Calculated properties

## ScGa2AlO6 (R3)
HSE03 results
computed electronic band gap: 5.20 eV

## PbZnSSe (Pmm2)
HSE06@PBE results
computed electronic band gap: 0.49 eV

## VPtNi intermetallic (Imm2), -2.4% isotropic strain within the (010) plane
DFT (PBE) results
computed electronic band gap: 0.00 eV

## SnZrHfGeO<sub>8</sub> (Pm), ε_[001] = -1%, uniaxial
HSE06@PBE results
computed electronic band gap: 3.88 eV

## chalcopyrite-type SnZnSb<sub>2</sub>
HSEsol results
computed electronic band gap: 0.42 eV
observed: band gap 0.4 eV

## Pb2SnSe2Te (P3m1), at 1.5 GPa
WC results
remark: doubtful: the gap is so narrow that the bands may be crossed or inverted
computed electronic band gap: 0.10 eV

## icosahedral boron arsenide (B<sub>6</sub>As)
PW91 results
computed electronic band gap: 2.68 eV
observed: band gap 3.2 eV

## In<sub>2</sub>Sn intermetallic (Fm-3m), in the unit cell of Mg<sub>2</sub>Sn
optB86b-vdW results
computed electronic band gap: 0.00 eV